Calculated properties

barium cobalt vanadium oxide Ba₂CoVO₆ (Fm-3m, no. 225)
functional: DFT-PBEsol
remark: doubtful: the run may have ended in a false, metastable or unconverged electronic or spin state
C44: 114.1 GPa
ω_max(Γ) of the simulation cell: 621.7 cm^-1
largest on-site spin moment: 2.305 μ_B

Al₂GeTe (I-42d, no. 122)
functional: MACE-MPA-0 (machine-learned potential)
C44: 29.28 GPa
Poisson's ratio νH in the Hill approximation: 0.311
longitudinal wave speed cL in a polycrystal: 4.530 km s⁻¹
vt (polycrystal): 2.371 km s⁻¹
Debye temperature from elastic constants: 262.7 K

zirconium platinum germanide ZrPtGe (P6₃mc, no. 186)
functional: SevenNet-0 (machine-learned potential)
C44: 32.48 GPa
Poisson's ratio νH in the Hill approximation: 0.414
longitudinal wave speed cL in a polycrystal: 3.761 km s⁻¹
vt (polycrystal): 1.438 km s⁻¹
Debye temperature from elastic constants: 184.8 K

FeNi6 (I4/mmm)
functional: MACE-MPA-0 (machine-learned potential)
C44: 134.0 GPa
Poisson's ratio νH in the Hill approximation: 0.304
longitudinal wave speed cL in a polycrystal: 6.120 km s⁻¹
vt (polycrystal): 3.248 km s⁻¹
Debye temperature from elastic constants: 484.8 K

intermetallic HfIrRhSn (I-4m2, no. 119)
functional: MACE-MPA-0 (machine-learned potential)
C44: 76.38 GPa
Poisson's ratio νH in the Hill approximation: 0.335

intermetallic HfCo₂Al₅ (I4/mmm, no. 139)
functional: PET-OMat-S (machine-learned potential)
C44: 95.36 GPa
Poisson's ratio νH in the Hill approximation: 0.202
longitudinal wave speed cL in a polycrystal: 6.364 km s⁻¹
vt (polycrystal): 3.889 km s⁻¹
Debye temperature from elastic constants: 525.3 K

intermetallic Hf₂Au₃Cu (P4mm, no. 99)
functional: PET-MAD-S 1.6 (machine-learned potential)
C44: 44.92 GPa
Poisson's ratio νH in the Hill approximation: 0.402

intermetallic Zr₄CoPd (P4/mcc, no. 124)
functional: EAM (force field)
C44: 36.37 GPa
Poisson's ratio νH in the Hill approximation: 0.411
longitudinal wave speed cL in a polycrystal: 4.625 km s⁻¹
vt (polycrystal): 1.799 km s⁻¹
Debye temperature from elastic constants: 224.9 K

magnesium cadmium mercury telluride MgCd₂HgTe₄ (I-4, no. 82)
functional: MACE-MPA-0+D3(BJ) (machine-learned potential)
C44: 17.85 GPa
Poisson's ratio νH in the Hill approximation: 0.365
longitudinal wave speed cL in a polycrystal: 3.079 km s⁻¹
vt (polycrystal): 1.420 km s⁻¹
Debye temperature from elastic constants: 146.0 K

intermetallic Co₃Ga₂Al (P4/mmm, no. 123)
functional: PET-OMat-S (machine-learned potential)
C44: 114.3 GPa
Poisson's ratio νH in the Hill approximation: 0.317
longitudinal wave speed cL in a polycrystal: 5.779 km s⁻¹
vt (polycrystal): 2.991 km s⁻¹
Debye temperature from elastic constants: 437.4 K

europium ruthenium silicide EuRu₂Si₂ (I4/mmm, no. 139)
functional: SevenNet-l3i5 (machine-learned potential)
C44: 48.67 GPa
Poisson's ratio νH in the Hill approximation: 0.294
longitudinal wave speed cL in a polycrystal: 5.100 km s⁻¹
vt (polycrystal): 2.753 km s⁻¹
Debye temperature from elastic constants: 351.5 K

InGa4As2Sb3 (R3m)
functional: PET-MAD-S 1.6 (machine-learned potential)
C44: 27.80 GPa
Poisson's ratio νH in the Hill approximation: 0.255
empirical-model Hv: 4.685 GPa
longitudinal wave speed cL in a polycrystal: 4.151 km s⁻¹
vt (polycrystal): 2.381 km s⁻¹
Debye temperature from elastic constants: 260.6 K

InSiTe₃ (P-31m, no. 162)
functional: r2SCAN+rVV10
C44: 8.27 GPa
Poisson's ratio νH in the Hill approximation: 0.255

Ti3Ni2 (P4/mmm)
functional: PET-OMat-S (machine-learned potential)
C44: 56.55 GPa
Poisson's ratio νH in the Hill approximation: 0.371
longitudinal wave speed cL in a polycrystal: 5.578 km s⁻¹
vt (polycrystal): 2.524 km s⁻¹
Debye temperature from elastic constants: 349.4 K

Ba3FeNb2O9 (P-3m1)
functional: SevenNet-l3i5 (machine-learned potential)
C44: 27.35 GPa
ω_max(Γ) of the simulation cell: 759.8 cm^-1
Poisson's ratio νH in the Hill approximation: 0.369
longitudinal wave speed cL in a polycrystal: 5.348 km s⁻¹
vt (polycrystal): 2.436 km s⁻¹
Debye temperature from elastic constants: 335.9 K

intermetallic CrRu₂ (P6₃/mmc, no. 194)
functional: PET-OMat-S (machine-learned potential)
C44: 104.3 GPa
Poisson's ratio νH in the Hill approximation: 0.296
longitudinal wave speed cL in a polycrystal: 6.443 km s⁻¹
vt (polycrystal): 3.468 km s⁻¹
Debye temperature from elastic constants: 487.3 K

intermetallic PtCu₆ (I4/mmm, no. 139)
functional: MEAM (force field)
remark: doubtful: it relaxed to a cell whose proportions differ from the given one's by over 8%
C44: 82.34 GPa
Poisson's ratio νH in the Hill approximation: 0.349
longitudinal wave speed cL in a polycrystal: 4.501 km s⁻¹
vt (polycrystal): 2.166 km s⁻¹
Debye temperature from elastic constants: 313.4 K

intermetallic FePt₂Au (R-3m, no. 166)
functional: PET-OMat-S (machine-learned potential)
C44: 30.28 GPa
Poisson's ratio νH in the Hill approximation: 0.373
longitudinal wave speed cL in a polycrystal: 3.737 km s⁻¹
vt (polycrystal): 1.679 km s⁻¹
Debye temperature from elastic constants: 226.4 K

intermetallic Au₄Ag₃Al (P4/mmm, no. 123)
functional: EAM (force field)
remark: doubtful: it relaxed to a cell whose proportions differ from the given one's by over 8%
C44: 44.84 GPa
Poisson's ratio νH in the Hill approximation: 0.386
longitudinal wave speed cL in a polycrystal: 3.509 km s⁻¹
vt (polycrystal): 1.512 km s⁻¹
Debye temperature from elastic constants: 198.7 K

BaIr2As2 (I4/mmm)
functional: MACE-MPA-0 (machine-learned potential)
C44: 32.26 GPa
Poisson's ratio νH in the Hill approximation: 0.301
longitudinal wave speed cL in a polycrystal: 3.628 km s⁻¹
vt (polycrystal): 1.936 km s⁻¹
Debye temperature from elastic constants: 229.4 K
experimental value: Debye temperature 202 K (polycrystal, calorimetric, T³ term of the heat capacity)

MgY2Rh3 (P-3m1)
functional: PET-OMat-S (machine-learned potential)
C44: 38.32 GPa
Poisson's ratio νH in the Hill approximation: 0.333
longitudinal wave speed cL in a polycrystal: 4.583 km s⁻¹
vt (polycrystal): 2.293 km s⁻¹
Debye temperature from elastic constants: 289.1 K

intermetallic Co₃CuAl₂ (P3m1, no. 156)
functional: EAM (force field)
remark: doubtful: it relaxed to a cell whose proportions differ from the given one's by over 8%
C44: 29.59 GPa
Poisson's ratio νH in the Hill approximation: 0.326
longitudinal wave speed cL in a polycrystal: 4.640 km s⁻¹
vt (polycrystal): 2.355 km s⁻¹
Debye temperature from elastic constants: 335.1 K

mercury strontium zinc oxide Hg₄Sr₃ZnO₈ (R-3m, no. 166)
functional: DFT-PBEsol
C44: 3.11 GPa
ω_max(Γ) of the simulation cell: 674.5 cm^-1
formation energy referenced to the R-3m phases of HgZnO₂ and HgSrO₂: 58.13 meV atom⁻¹
Poisson's ratio νH in the Hill approximation: 0.405

lanthanum sulfide (R-3c, no. 167)
functional: DFT-HSE06
C44: 21.43 GPa
Poisson's ratio νH in the Hill approximation: 0.350
longitudinal wave speed cL in a polycrystal: 4.542 km s⁻¹
vt (polycrystal): 2.181 km s⁻¹
Debye temperature from elastic constants: 236.2 K
experimental value: La2S3 (γ, Th3P4-defect structure, I-43d): Debye temperature 320 K

Ta7Mo (R-3m)
functional: PET-OMat-S (machine-learned potential)
C44: 40.47 GPa
Poisson's ratio νH in the Hill approximation: 0.408
longitudinal wave speed cL in a polycrystal: 3.909 km s⁻¹
vt (polycrystal): 1.539 km s⁻¹
Debye temperature from elastic constants: 198.5 K

HgInTeI (P3m1, no. 156)
functional: r2SCAN+D3(BJ)
C44: 8.21 GPa
Poisson's ratio νH in the Hill approximation: 0.276

barium manganese iron phosphide BaMnFeP₂ (I-4m2, no. 119)
functional: MACE-MPA-0 (machine-learned potential)
C44: 52.77 GPa
Poisson's ratio νH in the Hill approximation: 0.266
longitudinal wave speed cL in a polycrystal: 5.139 km s⁻¹
vt (polycrystal): 2.900 km s⁻¹
Debye temperature from elastic constants: 364.4 K

intermetallic Sr₂MgIn₂ (P4/mbm, no. 127)
functional: PET-OMat-S (machine-learned potential)
C44: 19.13 GPa
Poisson's ratio νH in the Hill approximation: 0.320
longitudinal wave speed cL in a polycrystal: 3.102 km s⁻¹
vt (polycrystal): 1.595 km s⁻¹
Debye temperature from elastic constants: 164.3 K

scandium rhodium arsenide ScRhAs (P-62m, no. 189)
functional: MACE-MPA-0 (machine-learned potential)
C44: 69.62 GPa
Poisson's ratio νH in the Hill approximation: 0.320
longitudinal wave speed cL in a polycrystal: 5.595 km s⁻¹
vt (polycrystal): 2.882 km s⁻¹
Debye temperature from elastic constants: 376.4 K

Nb₃V₃GeSi₂ (P-62m, no. 189)
functional: SevenNet-l3i5 (machine-learned potential)
C44: 103.2 GPa
ω_max(Γ) of the simulation cell: 371.7 cm^-1
Poisson's ratio νH in the Hill approximation: 0.318
longitudinal wave speed cL in a polycrystal: 6.345 km s⁻¹
vt (polycrystal): 3.276 km s⁻¹
Debye temperature from elastic constants: 442.7 K

strontium nickel oxide SrNi₄O₈ (R-3m, no. 166)
functional: DFT-r2SCAN
remark: doubtful: the cell is unstable against strain in DFT
C44: 23.95 GPa
Poisson's ratio νH in the Hill approximation: 0.290

intermetallic Y₃Rh₂AgIn₃ (P-62m, no. 189)
functional: PET-OMAD-S (machine-learned potential)
C44: 47.56 GPa
Poisson's ratio νH in the Hill approximation: 0.347